| Compound | Symmetry | Case | Method | Result | expt. |
|---|---|---|---|---|---|
| MnRuAs | P-62m | -3% biaxial strain in the (0001) plane | PBEsol | lattice parameter a 6.249 angstrom; c lattice constant 3.698 angstrom; theoretical density 9.200 g/cm³; average nearest-neighbor distance ⟨d_NN⟩ 2.444 angstrom; shortest center-to-vertex distance in the Ru coordination polyhedron 2.362 angstrom; longest Ru bond length in the first coordination shell 2.445 angstrom | unstrained MnRuAs (P-62m): a = 6.518, c = 3.619 Å |
| rhombohedral CuNi2Co2 | No. 160 | -0.75% (0001) biaxial strain | LDA | lattice parameter a 2.406 angstrom; c lattice constant 30.12 angstrom; theoretical density 9.855 g/cm³; average nearest-neighbor distance ⟨d_NN⟩ 2.406 angstrom; shortest center-to-vertex distance in the Cu coordination polyhedron 2.406 angstrom; longest Cu bond length in the first coordination shell 2.485 angstrom | - |